Computed values

With r2SCAN, we obtain for Ca3TlH4 (space group P4/mmm) a net magnetization of 0.09 μB per atom. With r2SCAN, we obtain for n = 2 Ruddlesden–Popper Sr3Ti2O7 a theoretical E_gap of 2.34 eV. Experiment gives Sr3Ti2O7 (I4/mmm) a band gap of 3.14 eV (powder, UV-visible diffuse reflectance). With r²SCAN+rVV10, we obtain for chalcopyrite AgInSe2 (space group I-42d) a mass per unit volume of 5.72 g/cm^3 and a cohesive energy (E_coh) of 3.30 eV atom⁻¹. Measurements on it find a density of 5.81 g/cm³ (chalcopyrite, X-ray) and a cohesive energy of 3.122 eV per atom (mass spectrometry). Calculations on ScNi (space group Pm-3m) with PBEsol yield an ωln of 15.3 meV and a λ × mean-squared phonon energy of 90 meV². With r²SCAN+rVV10, we obtain for CsTlCl2 (space group Fm-3m) a static dielectric constant of 21.4. With r²SCAN+rVV10, we obtain for Li5Sb4 (space group Immm) an enthalpy of formation of -0.49 eV atom⁻¹. Calculations on HgCl2 (space group Pnma) with r2SCAN yield a mass per unit volume of 5.34 g/cm^3, an energy above the convex hull of competing phases of -91 meV/atom and a cohesive energy (E_coh) of 1.81 eV atom⁻¹. When HgCl2 (Pnma) is measured, the density is 5.44 g/cm³ (orthorhombic, 298 K) and the cohesive energy is 529 kJ/mol (enthalpy of atomisation at 298.15 K). Calculations on smithsonite (ZnCO3) (space group R-3c) with r2SCAN yield a volume per atom of 9.3 Å^3/atom. Experimentally, ZnCO3 (R-3c) has a volume of 9.39 Å³/atom (diffraction). With r2SCAN, we obtain for LaRe4Si2 (space group Cmmm) a theoretical E_gap of 0.00 eV. With r2SCAN, we obtain for Zr3Tc3BeSi2 (space group P-62m) an enthalpy of formation of -0.70 eV atom⁻¹. With HSE06, we obtain for LaAgMo2O8 (space group I-4) a theoretical E_gap of 4.01 eV. Calculations on K2InAlTe4 (space group I-42m) with r²SCAN+rVV10 yield a net magnetization of 0.00 μB per atom. Calculations on Cs2CaSnO4 (space group Cmc21) with r2SCAN yield an enthalpy of formation of -2.01 eV atom⁻¹. With r2SCAN, we obtain for SrZnIn (space group P63/mmc) a net magnetization of 0.00 μB per atom. Calculations on Cs2SrH4 (space group I4/mmm) with r²SCAN+rVV10 yield an elastic shear modulus of 9.8 GPa and a modulus of elasticity in tension of 24.5 GPa. Calculations on Tl2BaSe2 (space group R-3m) with optB88-vdW yield an enthalpy of formation of -1.11 eV atom⁻¹. Calculations on NbZnGa2 (space group I4/mmm) with r2SCAN yield a net magnetization of 0.00 μB per atom. Calculations on PrPd2Hg6Bi (space group I4/mmm) with r²SCAN+rVV10 (remark: 4f moments left out) yield a net magnetization of 0.00 μB per atom. With r2SCAN, we obtain for NaGeTe (space group P4/nmm) a volume per atom of 26.1 Å^3/atom. Calculations on ZrNiB2 (space group Pnma) with r2SCAN yield a mass per unit volume of 6.83 g/cm^3, an energy above the convex hull of competing phases of 74 meV/atom, a cohesive energy (E_coh) of 6.44 eV atom⁻¹ and a DOS(EF) of 0.46 per eV per atom. With HSE06+D3, we obtain for SrSeS (space group Ima2) an enthalpy of formation of -1.63 eV atom⁻¹. With PBE, we obtain for Ti4Ru3Cu2 (space group I4/mmm) an enthalpy of formation of -0.54 eV atom⁻¹. Calculations on Cs2Sn2O3 (space group Pm-3m) with DD-RSH-CAM with spin-orbit coupling yield a theoretical E_gap of 3.16 eV. Calculations on LiAlH4 (space group I41/a) with r2SCAN yield a mass per unit volume of 1.18 g/cm^3, an energy above the convex hull of competing phases of 35 meV/atom and a cohesive energy (E_coh) of 2.61 eV atom⁻¹. In the lab, LiAlH4 (P21/c) shows a density of 0.917 g/cm³ (relative density) and a cohesive energy of 1472.7 kJ/mol (standard enthalpy of atomisation at 298 K). Calculations on InAlS3 (space group Cc) with HSE06+D3 yield a volume per atom of 22.8 Å^3/atom. With a calculation of effective masses (r²SCAN on HSE06's structure, without spin-orbit coupling), we obtain for chalcopyrite ZnSiAs2 (space group I-42d) an average hole effective mass of 0.35 m0, a conduction-band density of states effective mass of 0.56 m0, a m*e along the lightest axis of 0.30 m0, a largest principal value of the conduction-band effective mass tensor of 0.66 m0, a vertical energy gap from the conduction band edge to the next band up of 0.16 eV and a DOS effective mass md* for holes of 0.38 m0. Calculations on Sr2Pd2Ag (space group Immm) with r2SCAN yield a volume per atom of 24.4 Å^3/atom. Calculations on CaZn(SCN)4 (space group P-1) with r2SCAN yield a theoretical minimum direct energy gap of 4.11 eV. With r²SCAN+rVV10, we obtain for Cs2AgVS4 (space group Fddd) a net magnetization of 0.00 μB per atom. With r2SCAN, we obtain for double perovskite Ca2MgWO6 a mass per unit volume of 5.52 g/cm^3, an energy above the convex hull of competing phases of -22 meV/atom and a cohesive energy (E_coh) of 6.10 eV atom⁻¹. Calculations on SbAsP (space group P-3m1) with r2SCAN yield a net magnetization of 0.00 μB per atom. Calculations on Ni8Bi8SI (space group P4) with r²SCAN+rVV10 yield a net magnetization of 0.00 μB per atom.